First-principles data

orthorhombic AcAgO$_3$ (space group No. 62) was studied in r2SCAN, where its calculated density equals 8.33 g/cc, its E$_{compound}$ − E$_{competing}$ phases equals 54 meV/atom and its crystal binding energy relative to isolated atoms equals 4.92 eV per atom.
Within r2SCAN, the (107) tetragonal Ta$_2$NbW$_4$Re$_2$ surface (space group No. 139) is found to have a γ$_{surf}$ of 3.6 J/m^2.
Within r2SCAN+rVV10, the (001) tetragonal RbAl$_2$SbTe$_2$ surface (space group No. 115) is found to have an ionisation potential from a semi-local functional of 1.81 eV and an EA (semi-local DFT) of 0.36 eV.
Within r2SCAN, cubic Sc$_3$Ru$_2$ZnN (space group No. 227) is found to have a bulk modulus B of 147 GPa.
Within r2SCAN, against HSE06's band edges, interstitial H in Ba2TiO4 (space group P21/c) is found to have a defect donor level below the conduction band edge of 1.93 eV, a defect acceptor level above the valence band edge of 3.80 eV, a deepest defect level measured from the nearest band edge of 1.93 eV and a formation energy of H_i⁺ at the VBM relative to H$_2$ gas of -2.16 eV.
rhombohedral Pd$_3$Cu$_2$ (space group No. 166) was studied in r2SCAN, where its calculated energy band gap equals 0.0 eV.
monoclinic TiV$_2$MoO$_{10}$ (space group No. 4) was studied in r2SCAN+rVV10, where its calculated energy band gap equals 2.3 eV.
the (30$\bar{4}$) monoclinic GeSi$_4$C$_5$ surface (space group No. 4) was studied in r2SCAN, where its γ$_{surf}$ equals 2.7 J/m^2.
Within r2SCAN, MoRe2C (space group P3m1) is found to have a calculated density of 15.82 g/cc, an E$_{compound}$ − E$_{competing}$ phases of 84 meV/atom, a crystal binding energy relative to isolated atoms of 7.09 eV per atom and an electronic density of states at the Fermi level N(E$_F$) of 0.50 per eV per atom.
Within r2SCAN, monoclinic Ca$_2$Lu$_2$Si$_2$O$_9$ (space group No. 14) is found to have an enthalpy of formation of -3.5 eV per atom.
Within r2SCAN, tetragonal Fe$_2$Pd$_2$Pt (space group No. 83) is found to have a calculated density of 12.24 g/cc, an E$_{compound}$ − E$_{competing}$ phases of 36 meV/atom, a crystal binding energy relative to isolated atoms of 4.83 eV per atom and an electronic density of states at the Fermi level N(E$_F$) of 0.66 per eV per atom.
Within HSE06+D3, monoclinic InTe (space group No. 12) is found to have an atomic volume of 33 Å³/atom. As measured, InTe (Fm-3m) has a volume of 29.22 Å³/atom (diffraction).